First-principles data

With DFT-r2SCAN, we obtain for LaNiPdAs₂ (P4/nmm) a mean Bader charge (La) of 1.61 e, a mean Bader charge (Ni) of -0.12 e, a mean Bader charge (Pd) of -0.36 e and a mean Bader charge (As) of -0.57 e.
With r²SCAN shifted to the HSE06 gap, we obtain for Rb₂PtF₆ (P3̄m1) a refractive index at long wavelengths of 1.58, an electronic permittivity of 2.51, a refractive index at 589 nm of 1.60, a birefringence at long wavelengths of 0.029, a birefringence at 589 nm of 0.031 and a Abbe number of 56. Experimentally, it has a refractive index of 1.542 (powder, at 589 nm, in the basal plane, grain immersion in white light).
Calculations on AgAuF6 (R-3) with DFT-r2SCAN yield a shear modulus of 7.5 GPa, a Young's modulus of 17.3 GPa, a Poisson ratio of 0.16, a density of 5.16 g/cm³, a hydrostatic bulk modulus of 6.0 GPa and a universal anisotropy index of 7.7.
With DFT-r2SCAN, we obtain for MgRh3Ga2 (P4/mmm) a permittivity at 633 nm (ε1) of 1.1 and a permittivity at 633 nm (ε2) of 18.
Calculations on infinite-layer BaCuO₂ with r²SCAN+U yield a volume of 15.1 Å³/atom.
With DFT-r2SCAN, we obtain for PdSO₄ (C2/c) a bulk over shear modulus of 2.04, a longitudinal sound speed of 3.28 km/s, a transverse sound speed of 1.78 km/s, a mean sound speed of 1.99 km/s, a Debye temperature of 245 K and a minimum lattice thermal conductivity of 0.65 W/(m K).
Calculations on MnTi3Se6 (R-3) with DFT-r2SCAN yield a site moments (Mn) of 4.19 μB and a site moments (Se) of 0.04 μB.
Calculations on Zr₂NbGe₂ (P4/mbm) with DFT-r2SCAN yield a states at the Fermi level of 0.38 per eV per atom.
With DFT-r2SCAN, we obtain for Y₂AsP (P4/mmm) an interband ε2 (3 eV) of 9.1 and an interband ε2 (5 eV) of 9.0.
With DFT-r2SCAN, we obtain for MgInGaS4 (Imma) an elastic constant (C44) of 51.8 GPa, an elastic constant (C55) of 48.6 GPa and an elastic constant (C66) of 25.2 GPa.
With DFT-r2SCAN, we obtain for Na₃Sr₇Pt₂ (Cmmm) a states at Fermi level with spin-orbit coupling of 0.48 per eV per atom.
Calculations on Hf4FeAl (P4/mcc) with DFT-r2SCAN yield a states at the Fermi level of 0.72 per eV per atom.
Calculations on Ru₂Re(NH₃)₁₀Cl₁₀ (C2/m) with r²SCAN+rVV10 yield a net magnetic moment of 0.00 μB/atom.
Calculations on LaPdP (P63/mmc) with DFT-r2SCAN yield a volume of 21.1 Å³/atom.
Calculations on Mg₃Ag₃In₂ (Pmmn) with DFT-r2SCAN yield a formation energy of -0.14 eV/atom.
With DFT-r2SCAN, we obtain for La₂Rh₄ZnSn₃ (P4̄m2) a shear modulus of 20.8 GPa, a Young's modulus of 59.0 GPa, a Poisson ratio of 0.42, a density of 8.73 g/cm³, a hydrostatic bulk modulus of 118 GPa and a universal anisotropy index of 0.29.